We ran PBEsol on Al2PSb [Pmc21] (at 4 GPa) and found that its volume is 23.2 Å³/atom.
We ran r2SCAN on Mo2NbTaW8 [Cm] and found that its volume is 16.1 Å³/atom.
We ran optB88-vdW on Sc2AgF8 [C2/m] and found that its volume is 12.8 Å³/atom.
When Ge3SeSnTe3 [Pm] (ε_biax = -0.5% in the (001) plane) is calculated with r2SCAN+rVV10+SOC, the volume is 28.1 Å³/atom.
When Mo2NbNi3Ti6 [Cmmm] is calculated with r2SCAN+rVV10, the volume is 14.7 Å³/atom.
We ran r2SCAN on MgCd2S3 [P3m1] (-3% biaxial strain in the (0001) plane) and found that its volume is 23.7 Å³/atom.
When AuCu [P-6m2] is calculated with PBEsol, the volume is 14.5 Å³/atom. As measured, AuCu (P4/mmm) has a volume of 14.39 Å³/atom (diffraction).
When C6MoNbW4 [P-6m2] is calculated with r2SCAN, the volume is 10.6 Å³/atom.
When AgBiCa [F-43m] is calculated with PBEsol, the volume is 26.9 Å³/atom.
We ran r2SCAN+SOC on CaF6LaNa [P3] (ε_biax = -2% in the (0001) plane) and found that its volume is 12.9 Å³/atom.
When MgTe6Zn5 [P3m1] (ε_biax = +0.8% in the (10-10) plane) is calculated with PBEsol, the volume is 29.0 Å³/atom.
When AuCsO2 [C2/m] is calculated with SevenNet-l3i5+D3(BJ) (machine-learned potential), the volume is 20.7 Å³/atom.
When diamond-cubic Ge [Fd-3m] (at 1 GPa) is calculated with MS1, the volume is 22.6 Å³/atom. When Ge (Fd-3m) at ambient pressure is measured, the volume is 22.64 Å³/atom (298 K, diffraction).
When BiHgRb2 [Cmcm] is calculated with r2SCAN, the volume is 42.2 Å³/atom.
We ran HSEsol on Fe4GaZn [P-1] and found that its volume is 12.3 Å³/atom.
We ran PET-OMat-S (machine-learned potential) on MoRh2Zn [P4/mmm] and found that its volume is 14.3 Å³/atom.
When GaNbPt [F-43m] (-1% [001] uniaxial strain) is calculated with PET-OMAD-S (machine-learned potential), the volume is 18.0 Å³/atom.
When NbWSe4 [Cm] is calculated with rev-vdW-DF2, the volume is 21.1 Å³/atom.
We ran optB88-vdW on rutile magnesium difluoride [P42/mnm] and found that its volume is 11.3 Å³/atom. When it is measured, the volume is 10.87 Å³/atom (diffraction).
When AuIr3 [Cmmm] is calculated with optB88-vdW, the volume is 15.5 Å³/atom.
When TiAl3-type InPd3 [I4/mmm] (at 7.5 GPa) is calculated with r2SCAN, the volume is 15.3 Å³/atom.
When BiInNi [F-43m] is calculated with LDA, the volume is 20.6 Å³/atom.
We ran PET-OMat-S (machine-learned potential) on sodium metagallate [R-3m] and found that its volume is 10.7 Å³/atom. As measured, NaGaO2 (Pna21) has a volume of 13.12 Å³/atom (diffraction).
We ran LDA on Ag7Ni [Fm-3m] and found that its volume is 15.3 Å³/atom.